Computed values

## tetragonal MnNi5Ga4 (P4/mmm)
PET-OMat-S (machine-learned potential) results
min. optical phonon freq. at Γ (imag. as negative): 66.92 cm^-1

## rhombohedral lanthanum cobaltate, -1% (0001) biaxial strain
r2SCAN results
elastic strain energy: 2.770 meV atom⁻¹
direction-averaged in-plane stress σip (positive for tension): -3.783 GPa

## cubic CuRh2Te4 (Fd-3m)
r2SCAN results
N(E) within ~0.4 eV of EF: 0.364 states/eV per atom

## NiSb2Se6 (C2/m)
optPBE-vdW results
calculated E_gap: 0.00 eV

## orthorhombic B2NP (Pmma)
rev-vdW-DF2 results
remark: without LO-TO splitting
highest-frequency Γ mode without LO–TO splitting: 1232 cm^-1

## monoclinic C5H5Br5 (P2_1/c), under 2 GPa
PBEsol0 results
calculated E_gap: 5.48 eV

## monoclinic HfZrTiPtS8 (P2/m)
SCAN results
remark: doubtful: it includes the strain energy of another functional's geometry
ΔEf: -1.35 eV per atom

## cubic AlRuO3 (Pm-3m)
BEEF-vdW results
remark: doubtful
N(E) within ~0.2 eV of EF: 0.814 states/eV per atom

## rhombohedral LuBiC3N6 (R3), +2% (0001) biaxial strain
PBEsol results
CBM effective mass: 1.21 m_0

## monoclinic Ag2Sb2MnTe6 (C2/m)
MS0 results
remark: doubtful: it includes the strain energy of another functional's geometry
ΔEf: -0.13 eV per atom

## rhombohedral ordered Hf0.5Ti0.5NiSi (R3m)
TM results
ΔEf: -0.79 eV per atom

## orthorhombic Ni2CuAl5 (Imm2)
HSE03 results
N(E) within ~0.2 eV of EF: 0.323 states/eV per atom

## TiAl2 (Cmmm), +1.5% biaxial strain in the (100) plane
r2SCAN results
unit-cell edge length a: 3.876 Å
lattice parameter b: 12.26 Å
lattice constant c: 4.050 Å
ρ_calc: 3.515 g/cm³
average distance from each atom to its closest neighbor: 2.732 Å
shortest Al–neighbor distance in the first coordination shell: 2.712 Å
lab value: TiAl2 (Cmmm): a = 3.959, b = 12.094 Å (diffraction, on the paper's own axes); unstrained TiAl2 (I41/amd): density 3.512 g/cm³ (X-ray density)

## C8H6N2O2Te4 (P-1), at 4 GPa
r2SCAN+D3(BJ) results
N(E) within ~0.4 eV of EF: 0.048 states/eV per atom

## tetragonal TaNb2Mn3 (I4/mmm), I4/mmm configuration, 56% heteroatomic pairs
r2SCAN results
cell volume per atom: 14.2 Å^3/atom

## rhombohedral CaY3Al8 (R3m), -3% (0001) biaxial strain
rVV10 results
N(E) within ~0.4 eV of EF: 0.535 states/eV per atom

## polar orthorhombic zirconium(IV) oxide, [010], [100] shear strain component = +4.5%
PET-MAD-S 1.6 (machine-learned potential) results
elastic strain energy: 8.671 meV atom⁻¹
shear stress: 5.372 GPa

## trigonal SnHfMoS6 (P3m1)
PBEsol results
N(E) within ~0.2 eV of EF: 0.211 states/eV per atom

## Ba3SrAu2O (C2/m), -0.5% uniaxial strain along [010]
MACE-MPA-0 (machine-learned potential) results
elastic strain energy: 0.104 meV atom⁻¹
uniaxial stress σ (positive in tension): -0.199 GPa

## trigonal diiron silicide (P-3m1), moments aligned ferromagnetically
LDA results
net magnetic moment μ: 0.64 Bohr magnetons per atom

## TaMoN (P4/nmm), +1% uniaxial strain along [001]
vdW-DF3-opt2 results
N(E) within ~0.2 eV of EF: 0.266 states/eV per atom

## TaNiB (Cmcm), at 2 GPa
optB88-vdW results
calculated E_gap: 0.00 eV

## cubic Ca2ScAsO6 (Fm-3m)
MS-PBEl results
ΔEf: -2.55 eV per atom

## tetragonal TaIr3Ga2 (P4/mmm), under 5 GPa
PBEsol results
remark: doubtful
elastic stiffness constant C11: 485.9 GPa